Computed values

compound; space group; case; experiment; theory; remark; result
orthorhombic RbKMn₂F₁₀; Pmc2₁; -; -; PBE+U; -; average volume per atom 16.0 Å³ per atom
cubic Hg₂Re₂O₇; Fd3̄m; -; -; DFT-PBEsol; -; "DOS within ~0.4 eV of EF 0.581 states/eV per atom; spin polarisation in the vicinity of the Fermi level -0.47 %; largest on-site spin moment 0.387 Bohr magnetons"
InGaB2N4; P-42m; -; -; PET-OMAD-S+D3(BJ) (machine-learned potential); without LO-TO splitting; top zone-centre optical mode 915 cm-1
tetragonal Co₂Cu; I4/mcm; under 12 GPa; -; DFT-PBE; -; "unit cell dimension a 5.479 Å; unit cell dimension c 4.465 Å; D_calc 8.989 g/cm^3; ⟨dNN⟩ 2.213 Å; minimum first-shell distance around Co 2.203 Å; longest Co–neighbour distance in the first coordination sphere 2.387 Å"
HfS₂ (hafnium disulfide); -; freestanding sheet; -; DFT-PBEsol; -; CBM depth below vacuum 5.20 eV
orthorhombic RuNiSi₂; Pmn2₁; -; -; HSEsol; -; theoretical smallest valence-to-conduction band gap at the same k-point 0.444 eV
Pt2In3Ga; P-4m2; -; -; DFT (LDA); -; ΔEf -0.49 eV/atom
trigonal Sc₂Ge₂Te₅; P3̄m1; uniaxial [11̄00] strain of +3%; -; rev-vdW-DF2; -; "unit cell dimension a 4.258 Å; unit cell dimension c 16.91 Å; D_calc 5.561 g/cm^3; ⟨dNN⟩ 2.922 Å; minimum first-shell distance around Te 2.847 Å; longest Te–neighbour distance in the first coordination sphere 3.114 Å"
Mg2CdZnSe4; P4mm; -; -; DFT-PBEsol; -; ΔEf -0.82 eV/atom
trigonal In₃AsSb₂; P3m1; -; -; WC; -; theoretical energy gap 0.00 eV
NiSi2; Fm-3m; -; volume = 13.17 Å³/atom (diffraction); RPBE; -; average volume per atom 13.8 Å³ per atom
ScGeGaTe₄; -; freestanding sheet; -; DFT-r2SCAN; -; DOS within ~0.2 eV of EF 0.308 states/eV per atom
AuAg; P-6m2; -; -; PET-OMat-S (machine-learned potential); -; relative energy E_rel vs. the CuPt-type polymorph 2.93 meV/atom
orthorhombic Ti₂SnSiO₈; Pmmm; -; -; DFT-PBEsol; -; "hole effective mass (harmonic mean over directions) 1.865 m_0; Hill shear modulus 111.2 GPa; E_VRH 286.8 GPa; Poisson's ratio (Voigt–Reuss–Hill average) 0.289; isotropic aggregate VP 8.674 km s⁻¹"
monoclinic Ru₃PtNi₈; C2/m; same cell size and shape as Fe₃PtNi₈; -; DFT-PBEsol; -; "⟨dNN⟩ 2.468 Å; average of the 12 shortest interatomic distances from the Ru site 2.505 Å"
orthorhombic HfSiO₄ (hafnium silicate); Cmmm; -; -; DFT (LDA); -; theoretical smallest valence-to-conduction band gap at the same k-point 1.814 eV